Computed values

optB86b-vdW run on trigonal Al3 Ir1 Ti1 [P3m1, No. 156] finished: formation enthalpy = -0.49 eV per atom
PBEsol run on Sr3Al2As4 [C2/c], -0.75% biaxial strain in the (100) plane (remark: doubtful) finished: average high-frequency dielectric constant = 9.642, directionally averaged long-wavelength refractive index = 3.105
r2SCAN run on cubic Ge3 Y1 [Pm-3m, No. 221] (remark: doubtful) finished: ⟨v_F⟩ = 7.704 10⁵ m/s
PBEsol run on Pd3PtSi2 [I-42d] finished: mean atomic volume = 15.1 Å^3/atom
r2SCAN+SOC run on SrGa2Se2Te2 [Cccm] finished: formation enthalpy = -1.04 eV per atom
r2SCAN run on Nb3In [Pm-3n] finished: average DOS within approximately ±0.4 eV of the Fermi level = 1.266 states/eV per atom
GLLB-SC run on trigonal Mg1 Se3 Sr2 [P-3m1, No. 164], on the lattice of Sr2MgS3 finished: theoretical direct band gap = 4.475 eV
optPBE-vdW run on MnIr [Pmma] finished: net magnetization = 0.00 Bohr magnetons per atom
HSE06 run on trigonal Hf1 S1 Se3 Ti1 [P3m1, No. 156] finished: theoretical bandgap = 0.41 eV
PBEsol run on orthorhombic Cr1 Nb5 [Cmmm, No. 65] finished: bulk modulus B = 189 GPa
r2SCAN+D3(BJ) run on trigonal Hf3 S1 Se5 [P3m1, No. 156], at 2 GPa finished: unit cell dimension a = 3.696 Å, cell parameter along the c axis = 17.82 Å, calculated density = 7.579 g/cm^3, mean nearest-neighbour (NN) spacing = 2.626 Å, mean distance between the hafnium site and the 6 closest atoms = 2.633 Å
PBEsol run on hexagonal Pt3 Sr1 Zn2 [P6/mmm, No. 191] finished: mean atomic volume = 17.8 Å^3/atom
vdW-DF-cx run on trigonal Ba1 Li2 O2 [P-3m1, No. 164] finished: mean atomic volume = 14.1 Å^3/atom
rVV10 run on Ge3Ga3Sb3SeS2 [P31m] (remark: doubtful: the gap is so narrow that the bands may be inverted) finished: conduction-band effective mass = 0.19 m₀
MS0 run on KCd2InSe4 [I-42m], +3% biaxial strain in the (001) plane (remark: doubtful: it relaxed to a cell whose proportions differ from the given one's by over 8%) finished: mean atomic volume = 31.3 Å^3/atom
HSE06 run on orthorhombic Ag2 Hg1 S2 Se2 Sn1 [Fmm2, No. 42], +1.2% biaxial strain in the (001) plane finished: theoretical direct band gap = 0.637 eV, strain energy per atom = 1.061 meV atom⁻¹, average in-plane normal stress (+ tensile, − compressive) = 0.559 GPa
Stillinger-Weber (force field) run on wurtzite CdSe [P63mc] finished: mean atomic volume = 27.7 Å^3/atom [expt.: volume = 28.05 Å³/atom (diffraction)]
r2SCAN run on triclinic Au2 H1 P1 S4 [P1, No. 1], on the lattice of Ag2HPS4 finished: static k value = 9.4
HSE06 run on tetragonal Si1 Zr2 [I4/mcm, No. 140], -1.6% biaxial strain in the (001) plane finished: lowest zone-centre optic mode frequency (negative when imaginary) = 149.7 cm^-1
r2SCAN run on rhombohedral Rb1 Sc1 Te2 [R-3m, No. 166], -1% uniaxial strain along [1-100] finished: static k value = 13.8
SevenNet-0 (machine-learned potential) run on Pb2HfZrO6 [P1] finished: mean atomic volume = 14.8 Å^3/atom
SG4 run on Ta3Ru4Cu [Pmmm] finished: average DOS within approximately ±0.2 eV of the Fermi level = 0.357 states/eV per atom
r2SCAN run on LaIn2SbTe6 [Pm] finished: theoretical bandgap = 0.90 eV
PBEsol run on In2PAs [R3m] (remark: without LO-TO splitting) finished: top zone-centre optical mode = 318 cm^-1
r2SCAN run on tetragonal Au1 In1 O4 Ra2 [P4/mmm, No. 123] finished: mean atomic volume = 19.1 Å^3/atom
PBEsol run on rhombohedral Ge1 Mg1 N2 [R-3m, No. 166] finished: directionally averaged hole effective mass (harmonic mean) = 0.694 m₀, shear modulus (VRH average) = 152.4 GPa, modulus of elasticity (Hill average) = 363.8 GPa, second-order elastic constant C11 = 454.2 GPa, second-order elastic constant C12 = 114.2 GPa
r2SCAN run on InNbO3 [R3m] finished: theoretical direct band gap = 0.967 eV
PBEsol run on tetragonal Fe2 Ti3 Zn1 [P4/mmm, No. 123], at 7.5 GPa (remark: without LO-TO splitting) finished: top zone-centre optical mode = 365 cm^-1
HSE06 run on tetragonal Bi1 Mg1 Rb1 [P4/nmm, No. 129], -2.25% biaxial strain in the (110) plane finished: unit cell dimension a = 4.948 Å, cell parameter along the c axis = 8.543 Å, calculated density = 5.064 g/cm^3, mean nearest-neighbour (NN) spacing = 3.220 Å, distance from rubidium to the closest atom in its first coordination shell = 3.686 Å, distance from Rb to its farthest first-shell neighbor = 3.887 Å
LDA run on LaRh3Al2 [P6/mmm], on the lattice of LaAg3Al2 finished: theoretical bandgap = 0.00 eV
PBEsol0 run on trigonal Fe2 O6 Sr1 [P-31m, No. 162], on the lattice of SrRu2O6 finished: net magnetization = 0.67 Bohr magnetons per atom
PBEsol run on Sn3GeSe4 [Cm], at 1 GPa finished: mean atomic volume = 28.9 Å^3/atom